Calculated properties

Formula & Symmetry & System & Functional & Computed band-gap energy [eV] & expt. \\
\hline
GeSe$_2$ & Fdd2 & +1.8% shear strain between [100] and [010] & GLLB-SC & 2.87 & unstrained GeSe2 (P21/c): band gap = 2.74 eV (at an unstated temperature) \\